Simulation summary

In the lab, unstrained SnO2 (phase not stated) shows a band gap of 3.6 eV (bulk, approximate). At the GW (G0W0@PBE) level, anatase-type SnO2 ([001] axis strained uniaxially by +3%) shows a computed energy gap of 3.29 eV. In experiments on Sn (I41/amd), the volume is 27.05 Å³/atom (diffraction). At the DFT (LDA) level, simple cubic Sn shows a volume of 27.4 Å³/atom. According to DFT-PBEsol, Al3GaSb2As2 in Fmm2 has a formation enthalpy of -0.22 eV/atom. At the DFT-PBE level, an isolated sheet of Bi2ScSbSe2Te4 (biaxially strained in plane by +1.5%) (remark: doubtful) shows an E_vac − E_VBM of 5.54 eV.